Sn2TiO4 in P42/mbc
functional: HSE06
computed widest gap near the Fermi level: 1.916 eV
computed gap between filled and empty levels: 1.916 eV
expt.: optical gap = 1.5 eV (roughly, the onset of the photovoltage, at an unstated temperature, by surface photovoltage spectroscopy, on a powder)

WB2 (11-20) in R-3m, 9.0 Å film
functional: r2SCAN
surface energy: 3.06 J/m2

ScPb2BiO6 (010) in P21/c, 11.7 Å film
functional: r2SCAN
electron affinity: 4.63 eV

Mg4CuZn in I422
functional: PET-MAD-S 1.6 (machine-learned potential)
remark: without LO-TO splitting
highest zone-center phonon: 270 cm-1

Fe2Al3Si in Fd-3m, Cu substituting for Al, 1 in 12
functional: r2SCAN+rVV10
substitution energy: 0.63 eV

Fe4Co4PtNi in P4mm
functional: r2SCAN
lattice constant a: 2.844 Å
lattice constant c: 14.52 Å

rutile-type IrO2, Ca on the Ir site, 1 in 8
functional: r2SCAN
lattice constant a: 4.555 Å
lattice constant c: 3.183 Å
mean distance from the doped site to its 6 nearest neighbours: 2.166 Å
change in volume per atom: 3.692 %

Ba2HfOS3 in Immm, Br substituting for S (next to 1 Hf), 1 in 15
functional: r2SCAN
substitution energy: 0.46 eV

TiVO4 (100) in Pmma, 7.6 Å film
functional: BEEF-vdW
magnetic moment: 0.17 μB/atom

cotunnite-type MnF2 in Pnma
functional: HSE06
remark: not the ground state
magnetic moment: 1.67 μB/atom

CaAgAsO4 in I-4
functional: MACE-MPA-0 (machine-learned potential)
lowest optical phonon at the zone centre (negative if imaginary): 57.88 cm⁻¹

Y2TiPt3Al4 in P-4m2, neutral antisite Y on the Pt sublattice (5-fold site), 30-atom cell, from the pure elements
functional: PET-OMat-S (machine-learned potential)
formation energy: 4.35 eV